orthorhombic BaSi₂ (Pnma), +0.8% (010) biaxial strain | MACE-MPA-0 (machine-learned potential) | energy relative to the unstrained cell 0.750 meV/atom | mean in-plane stress, positive in tension 0.506 GPa
MgTiZr2C (P4/mmm) | PET-OMAD-S (machine-learned potential) | formation energy -0.39 eV per atom
rock-salt NaCl (Fm-3m), +0.8% biaxial strain in the (110) plane | DFT-PBEsol (remark: without LO-TO splitting) | highest zone-center phonon 167 cm⁻¹; vs lab value: NaCl (Fm-3m): highest zone-centre phonon = 164 cm⁻¹ (film, far-infrared transmission)
Sb₄Se₄TeS (P2/m), -0.5% (001) biaxial strain | HSE06+D3(BJ) | theoretical smallest direct gap 0.163 eV | energy relative to the unstrained cell 0.396 meV/atom | mean in-plane stress, positive in tension -0.492 GPa
LuSbO₄ (I4₁/a) | HISS | electron effective mass 0.40 electron masses
Zn₅SeTe₄ (R-3m) | SevenNet-0 (machine-learned potential) | lowest optical phonon at the zone centre (negative if imaginary) -63.70 cm⁻¹
NaLiZnSnSe₄ (Pc) | DD-r2SCANH | theoretical band gap 3.07 eV
Ba3Ca3Bi2SbH3 (R32), at 2 GPa | DFT-HSE06 | lattice constant a 8.945 Å | lattice constant c 14.34 Å | density 5.390 g/cm³ | mean distance to the nearest neighbour 2.679 Å | shortest distance from Sb to its first shell of neighbours 2.959 Å | longest distance from Sb to its first shell of neighbours 2.959 Å